SevenNet-l3i5 (machine-learned potential) run on YScIn2N4 in I4/mmm finished: lowest optical phonon at the zone centre (negative if imaginary) = 122.2 cm⁻¹
PET-OMat-S (machine-learned potential) run on Al5N3P2 in R-3m finished: elastic constant C44 = 106.3 GPa
LDA (VWN) run on beta-NiAs2, +0.8% biaxial strain in the (001) plane finished: density of states within about 0.2 eV of the Fermi level = 0.412 states/eV per atom
DFT-PBE run on PrFe4B4 in P42/n finished: formation energy = -0.42 eV per atom
DFT (LDA) run on C in R-3m, +2% biaxial strain in the (0001) plane finished: energy relative to the unstrained cell = 26.38 meV/atom, mean in-plane stress, positive in tension = 22.88 GPa
DFT-PBE run on cubic Li3Sb, on the lattice of Li3Bi finished: lowest optical phonon at the zone centre (negative if imaginary) = 138.0 cm⁻¹, mean electronic relative permittivity = 10.43
DFT (LDA) run on NiO in Fm-3m, -1.6% biaxial strain in the (110) plane (remark: not the ground state) finished: magnetic moment = 0.00 μB per atom
DFT-r2SCAN run on BiSbTe3 in C2 finished: hole mass (harmonic mean over directions) = 0.444 m_e; vs experiment: BiSbTe3 (R-3m): hole mass = 0.14 m_e (single crystal, cyclotron mass, field normal to sample surface, p-type metallic sample, Shubnikov-de Haas oscillations)
DFT-PBE run on HfSnS2Se2, sheet, +1.5% uniaxial strain along a shortest lattice vector finished: energy relative to the unstrained cell = 1.711 meV/atom, uniaxial stress, positive in tension = 0.929 N/m
LAK run on Na2TaNbO6 in Pmm2 (remark: doubtful) finished: electron effective mass = 0.51 electron masses
PBE+SOC run on half-Heusler TiPtGe in F-43m, +0.8% biaxial strain in the (001) plane finished: hole mass (harmonic mean over directions) = 0.667 m_e
MACE-MPA-0 (machine-learned potential) run on Ti2IrPdSi4 in Pm, +3% biaxial strain in the (001) plane, other dimensions held finished: energy relative to the unstrained cell = 24.84 meV/atom, mean in-plane stress, positive in tension = 8.471 GPa
PBE+D3(BJ) run on NaGaBr4 in Cmcm finished: volume = 33.2 Å³ per atom
PET-OMat-S (machine-learned potential) run on W2SSe3 in P-3m1, P-3m1 order with 5% unlike pairs (remark: doubtful: it includes the strain energy of another functional's geometry) finished: energy relative to the P-3m1 order with 20% unlike pairs = 0.704 meV/atom
DFT-PBE run on VNbO4 in P21/c finished: density of states within about 0.4 eV of the Fermi level = 0.411 states/eV per atom, spin polarisation near the Fermi level = 77.48 %, largest spin moment on one atom = 1.623 μB
optB86b-vdW run on HfZrSi2 in P21/m, +1% biaxial strain in the (001) plane finished: density of states within about 0.2 eV of the Fermi level = 0.238 states/eV per atom, energy relative to the unstrained cell = 2.895 meV/atom, mean in-plane stress, positive in tension = 2.692 GPa
DFT-PBEsol run on W4Mo in R-3m, +2% biaxial strain in the (0001) plane finished: volume = 16.0 Å³ per atom
MACE-MPA-0 (machine-learned potential) run on Si7C in C2/m, +2.25% biaxial strain in the (001) plane finished: energy relative to the unstrained cell = 8.532 meV/atom, mean in-plane stress, positive in tension = 3.361 GPa
DFT-PBEsol run on WTi2ZrN4 in P2/m, on the lattice of CrTi2ZrN4 finished: computed band gap = 0.00 eV
DFT-r2SCAN run on Si3Ge7C2 in Cm finished: mean distance from the Si site to its 4 nearest neighbours = 2.281 Å
DFT (LDA) run on NaLiTa2O6 in R3 finished: hole mass (harmonic mean over directions) = 2.323 m_e
DFT-r2SCAN run on LiOsO3 in R-3c finished: density of states within about 0.2 eV of the Fermi level = 0.529 states/eV per atom
DFT-PBE run on CsRbPtCl6 in F-43m finished: volume = 31.2 Å³ per atom
MACE-MPA-0 (machine-learned potential) run on Mn3Co2Ni7 in P2/m, -1.6% biaxial strain in the (001) plane finished: volume = 11.2 Å³ per atom
SevenNet-l3i5+D3(BJ) (machine-learned potential) run on PbSi5N8 in R-3m finished: bulk modulus = 233 GPa
DFT-PBEsol run on MgLa2GeO6 in P4/mmm finished: formation energy = -2.88 eV per atom
MACE-MPA-0 (machine-learned potential) run on MnBO3 in R-3 (remark: without LO-TO splitting) finished: highest zone-center phonon = 1120 cm⁻¹
DFT-PBEsol run on Ba4GaTaO8 in C2/m, +1.2% uniaxial strain along [100] finished: computed smallest direct gap = 3.289 eV
SCAN run on ScYAl2O6 in R32 finished: hole mass (harmonic mean over directions) = 0.949 m_e
DFT (LDA) run on Al2O3 in R-3 finished: volume = 8.8 Å³ per atom; vs experiment: Al2O3 (R-3c): volume = 8.48 Å³/atom (diffraction)
MACE-MPA-0 (machine-learned potential) run on Co4Ag5Sn3 in P3m1 finished: formation energy = 0.19 eV per atom
DFT-PBEsol run on BaSrHfNbO6 in F-43m finished: formation energy = -3.21 eV per atom